| Compound | Space group | Case | Method | Remark | Result | experiment |
|---|---|---|---|---|---|---|
| Ga2PSb | C2/m | - | DFT (LDA) | - | formation energy -0.03 eV per atom | - |
| tantalum molybdenum nitride Ta2MoN3 | R32 | - | TPSS | - | volume 10.7 Å³ per atom | - |
| intermetallic YPb2 | Cmcm | - | WC | - | calculated band gap 0.00 eV | - |
| Ti3PbB | Pm-3m | - | DFT-PBEsol | - | density of states within about 0.2 eV of the Fermi level 0.743 states/eV per atom; shear modulus (Hill average) 83.07 GPa; Young's modulus (Hill average) 206.4 GPa; elastic constant C11 283.8 GPa; elastic constant C12 58.07 GPa; elastic constant C44 67.55 GPa | - |
| potassium scandium chloride K3ScCl6 | R-3 | +2.4% axial strain along [0001] at fixed cross-section | HSE12 | - | calculated band gap 6.35 eV | - |
| lanthanum cobalt phosphide LaCoP | I41md | (001) in-plane biaxial strain of +1.6% | BEEF-vdW | - | volume 19.4 Å³ per atom | - |
| Cd2SeTe | P-4m2 | -2.25% [001] uniaxial strain | DFT (LDA) | - | volume 29.6 Å³ per atom | - |
| Mg3BN3 | P4/mmm | (001) in-plane biaxial strain of -0.8% | DFT-HSE06 | - | calculated smallest direct gap 1.665 eV | - |
| CaMgGe2Al | I-4m2 | - | DFT-PBEsol | - | formation energy -0.38 eV per atom | - |
| CsCl-type RuV | - | (111) in-plane biaxial strain of -2% | DFT-HSE06 | - | calculated band gap 0.00 eV | unstrained RuV (CsCl type, Pm-3m): band gap 0 eV (a metal, no gap) |
| intermetallic Fe3Al2Sn | P-3m1 | - | DFT-r2SCAN | doubtful | elastic constant C11 188.2 GPa; elastic constant C12 91.37 GPa; elastic constant C13 48.77 GPa; elastic constant C33 270.9 GPa; elastic constant C44 13.26 GPa | - |
| Al2Cu2S3O | Pm | - | LDA+U | - | calculated band gap 0.87 eV | - |
| TlAsF6 | R-3m | - | DFT (LDA) | - | volume 14.0 Å³ per atom | - |
| intermetallic YScAuAg | F-43m | - | vdW-DF3-opt1 | - | volume 21.0 Å³ per atom | - |
| cesium sodium hydride Cs2Na3H5 | C2/m | - | DFT-r2SCAN | - | formation energy -0.24 eV per atom | - |
| Pb2GeSn | Pmm2 | under an applied pressure of 1.5 GPa | HSEsol | - | calculated band gap 0.00 eV | - |
| H2CdO2 | Cm | +3% biaxial strain in the (001) plane | revPBE0 | - | calculated band gap 4.26 eV | H2CdO2 (P-3m1): band gap 4.45 eV (nanostructure, 40 nm, optical absorption) |
| Al6Ir2CoNb2Ti | Cmmm | - | DFT-r2SCAN | - | density of states within about 0.4 eV of the Fermi level 0.363 states/eV per atom; highest zone-centre vibration of the computed cell 401.1 cm⁻¹; energy of mixing from Ti3CoIr2Al6 and Nb3CoIr2Al6 in the Cmmm structure -13.67 meV/atom | - |
| Y2GaSi2 | Immm | - | vdW-DF3-opt1 | - | density of states within about 0.2 eV of the Fermi level 0.490 states/eV per atom | - |
| cadmium mercury zinc telluride CdHg2Zn2Te5 | R3m | - | Stillinger-Weber (force field) | - | lowest optical phonon at the zone centre (negative if imaginary) 25.02 cm⁻¹ | - |
| lead selenide PbSe2 | I4/mcm | -0.75% [100] uniaxial strain | DFT-PBEsol | - | volume 26.1 Å³ per atom | - |
| intermetallic Zr2MoPd | Fm-3m | - | DFT-HSE06 | - | calculated band gap 0.00 eV | - |
| CdI2-type HfSe2 | - | -0.8% [1-100] uniaxial strain | rev-vdW-DF2 | - | volume 24.8 Å³ per atom | - |
| Li2H6PtO6 | P-3 | - | MACE-MPA-0+D3(BJ) (machine-learned potential) | - | volume 7.4 Å³ per atom | - |